Simulation summary

When K2HfHF5 [Amm2] (at 4 GPa) is calculated with MS1, the median ħω of optical transitions is 12.33 eV.
When orthorhombic ClI<sub>5</sub>V<sub>2</sub> [Amm2, orthorhombic] is calculated with hybrid DFT (HSE06), the magnetic moment is 0.50 μB per atom.
We ran AM05 on orthorhombic As<sub>2</sub>BaPt [Cmcm, orthorhombic] and found that its density of states within about 0.2 eV of the Fermi energy is 0.346 states/eV per atom.
We ran BEEF-vdW on triclinic Al<sub>5</sub>IrNi<sub>3</sub>Ru [P-1, triclinic] (ordering with P-1 symmetry, 67% of pairs unlike) and found that its density of states within about 0.4 eV of the Fermi energy is 0.544 states/eV per atom.
When In2O [Imma] is calculated with SevenNet-l3i5 (machine-learned potential), the formation energy is -0.54 eV/atom.
When cubic BeHg<sub>3</sub>S<sub>4</sub> [P-43m, cubic] is calculated with MACE-MPA-0 (machine-learned potential), the aggregate compressional wave velocity V<sub>P</sub> is 3.607 km/s, the transverse sound velocity v<sub>t</sub> of the polycrystalline aggregate is 1.828 km/s and the elastic Debye temperature θ<sub>D</sub> is 214.2 K.
When cubic Cs<sub>2</sub>I<sub>6</sub>LiY [Fm-3m, cubic] (uniaxial strain ε = +2% along [110]) is calculated with DFT-LDA, the theoretical direct band gap is 2.886 eV.
When cubic Ba<sub>2</sub>FeH<sub>6</sub> [Fm-3m, cubic] is calculated with DFT (PBEsol), the elastic stiffness coefficient c<sub>44</sub> is 17.22 GPa, the median ħω of optical transitions is 6.354 eV, the Poisson's ratio from the Hill-averaged bulk and shear moduli is 0.300, the aggregate compressional wave velocity V<sub>P</sub> is 3.977 km/s, the transverse sound velocity v<sub>t</sub> of the polycrystalline aggregate is 2.127 km/s and the elastic Debye temperature θ<sub>D</sub> is 301.3 K.
When cubic Cs<sub>2</sub>F<sub>6</sub>NaYb [Fm-3m, cubic] is calculated with mBEEF (remark: 4f levels left out), the theoretical energy band gap is 8.19 eV.
Experimentally, C6N6O3 (P21/c) has a = 13.639, b = 8.899, c = 6.925 Å (single crystal, 293 K, single-crystal diffraction, on the paper's own axes). We ran r2SCAN+D3(BJ) on monoclinic C<sub>6</sub>N<sub>6</sub>O<sub>3</sub> [P2<sub>1</sub>/c, monoclinic] (remark: doubtful: two programs disagree under rVV10) and found that its c-axis length is 6.629 Å.
We ran PET-OMat-S (machine-learned potential) on tetragonal CoF<sub>3</sub>Tl [P4/mmm, tetragonal] and found that its atomic volume is 14.8 A^3/atom.
When Co3Pd8 [C2/m] is calculated with EAM (force field), the bulk modulus is 200 GPa.
When cubic FeTa [Pm-3m, cubic] (AFM ↑↑↓↓) is calculated with WC, the density of states within about 0.4 eV of the Fermi energy is 1.040 states/eV per atom and the largest atomic spin magnetic moment is 0.988 Bohr magnetons.
When monoclinic Ag<sub>2</sub>HgOSiTe<sub>3</sub> [Cm, monoclinic] is calculated with hybrid DFT (HSE06), the theoretical direct band gap is 1.330 eV and the hole conductivity effective mass (directional harmonic mean) is 0.419 m₀.
When MgZrPd2 [Fm-3m] is calculated with DFT (r2SCAN), the elastic stiffness coefficient c<sub>44</sub> is 48.83 GPa, the Poisson's ratio from the Hill-averaged bulk and shear moduli is 0.366, the aggregate compressional wave velocity V<sub>P</sub> is 4.826 km/s, the transverse sound velocity v<sub>t</sub> of the polycrystalline aggregate is 2.221 km/s and the elastic Debye temperature θ<sub>D</sub> is 288.0 K.
We ran DFT (r2SCAN) on cubic Br<sub>6</sub>Cs<sub>2</sub>U [Fm-3m, cubic] (remark: doubtful) and found that its electron spin polarization in an energy window around E<sub>F</sub> is 100 %.
When trigonal Cr<sub>4</sub>Mo<sub>2</sub>V<sub>3</sub> [P-3m1, trigonal] (at a pressure of 10 GPa) is calculated with BEEF-vdW, the density of states within about 0.2 eV of the Fermi energy is 0.576 states/eV per atom.
We ran GAM on orthorhombic BGa<sub>2</sub>N<sub>3</sub> [Imm2, orthorhombic] (at a pressure of 7.5 GPa) and found that its frequency of the lowest Γ-point optical mode (negative values denote imaginary frequencies) is 156.7 cm^-1.
We ran hybrid DFT (HSE06) on TaNbW6 [Cmmm] (remark: doubtful) and found that its density of states within about 0.2 eV of the Fermi energy is 0.318 states/eV per atom.
When cubic Mo<sub>15</sub>Nb [Pm-3m, cubic] is calculated with HISS+SOC, the atomic volume is 15.5 A^3/atom.
We ran MACE-MPA-0 (machine-learned potential) on BaCa2MgSnSiO8 [P3] and found that its formation energy is -2.74 eV/atom.
When orthorhombic Al<sub>4</sub>GeS<sub>10</sub>Zr [Amm2, orthorhombic] (ε<sub>biax</sub> = -1% in the (100) plane) is calculated with DFT (r2SCAN), the electron band mass is 0.93 m₀.
We ran hybrid DFT (HSE06) on monoclinic AlNbO4 [C2/m] (+0.75% uniaxial strain along [010]) (remark: doubtful) and found that its hole conductivity effective mass (directional harmonic mean) is 2.873 m₀.
We ran DFT (PBEsol) on hexagonal AgC<sub>2</sub>Zr<sub>3</sub> [P6<sub>3</sub>/mmc, hexagonal] and found that its density of states within about 0.4 eV of the Fermi energy is 0.550 states/eV per atom.